DFT results

* triclinic ZrSe2I2 (P-1): vdW-DF hole effective mass (harmonic mean over directions) 1.198 m0
* GeSi3 (Pmmn), (100) surface, 11.7 Å film, hydrogen-capped: DFT-PBEsol ionisation energy 4.55 eV
* TbNiAl2 (Cmcm), (001) surface, 3.4 Å film: DFT-r2SCAN work function 3.90 eV
* rhombohedral ordered In0.5Ga0.5S0.25Te0.75 (R3m): AM05 (remark: doubtful: it includes the strain energy of another functional's geometry) heat of formation -0.27 eV per atom
* trigonal Mn3Si2Te6 (P-31c), neutral Te-on-Si antisite, 44-atom cell, from the pure elements: DFT-PBEsol (remark: not the ground state) defect formation energy 0.60 eV
* RhNiCu4 (P4/mmm), (110) surface, 7.3 Å film: DFT (LDA) work function 5.18 eV
* tetragonal ordered W0.8Mo0.2 (I4/m), neutral vacancy on the W sublattice, 25-atom cell: HLE17 N(E) within ~0.4 eV of E_F 0.596 states/eV per atom
* trigonal Ti2WRu6Al3 (P-3m1), Ag replacing Ti, 1 in 6: DFT-PBEsol energy of substitution 3.25 eV
* cubic ordered KI0.75Cl0.25 (Pm-3m): LAK cell volume per atom 41.2 Å³ per atom
* rhombohedral ordered Ba0.5Ca0.5 (R-3m), neutral Ba-on-Ca antisite, 32-atom cell: DFT-r2SCAN average outward movement of the atoms coordinating the defect site 0.089 Å, largest atomic shift in the host crystal 0.101 Å
* tetragonal V3Cu2(001) slab (I4/mmm), 6.9 Å film: GAM N(E) within ~0.2 eV of E_F 1.403 states/eV per atom
* orthorhombic Ca3SiO (Imma): MACE-MPA-0+D3(BJ) (machine-learned potential) cell volume per atom 20.7 Å³ per atom; vs observed: Ca3SiO (Pnma): volume = 20.98 Å³/atom (diffraction)